Computed values

| formula | space group | case | theory | remark | result | observed |
|---|---|---|---|---|---|---|
| HfY₄C₄N | I4/m, no. 87 | - | r2SCAN | - | volume 15.2 Å³ per atom | - |
| Ga₃In₂As₄Sb | Imm2, no. 44 | - | HSE06 | - | lattice constant a 4.194 Å; lattice constant b 21.00 Å; lattice constant c 5.945 Å; density 5.455 g/cm³; mean distance to the nearest neighbour 2.508 Å; mean distance from Ga to its 4 nearest neighbours 2.536 Å | - |
| PtPd₅ScMg | I2₁2₁2₁, no. 24 | - | HSE06 | - | volume 15.5 Å³ per atom | - |
| Nb₂Ta₂Ti (110) surface | C2/m, no. 12 | 4.3 Å thick | HISS | - | work function 4.01 eV | - |
| AuCu4 | Immm | neutral Cu vacancy (next to 1 Au and 11 Cu), 35-atom cell, Cu-rich | optB88-vdW | doubtful: it includes the strain energy of another functional's geometry | formation energy 0.80 eV | - |
| Nb₂Ta₃C₅ | Immm, no. 71 | neutral C-site vacancy (V_C) (site 1 of 3), 50-atom host supercell | r2SCAN+rVV10 | - | density of states within about 0.4 eV of the Fermi level 0.332 states/eV per atom | - |
| GaInTeS₅ | P1, no. 1 | - | r2SCAN | doubtful: the cell and its end members may not have kept one structure | energy of mixing from In2TeS5 and Ga2TeS5 in the P1 structure -0.852 meV/atom | - |
| HZn₂BO₄ | P2₁, no. 4 | - | PBEsol | - | formation energy -1.73 eV per atom | formation enthalpy = -3030 kJ/mol for Zn4B2H2O8 (powder, solution calorimetry in hydrochloric acid) |
| hafnium pentatelluride (HfTe₅) | Cm, no. 8 | ultrathin sheet, 3 layers thick | HSE06+D3 | - | cleavage energy 0.24 J/m² | - |
| SnF₃ (001) surface | Fm3̄m, no. 225 | 13.0 Å thick | HSE06 | - | calculated smallest direct gap 4.521 eV | - |
| Al₃CuY₃Si₂ (101̄0) surface | P6̄2m, no. 189 | 17.8 Å thick | HSE06 | - | calculated band gap 0.00 eV | - |
| ReSrF₆ | Fm3̄m, no. 225 | - | HISS | - | calculated band gap 5.25 eV | - |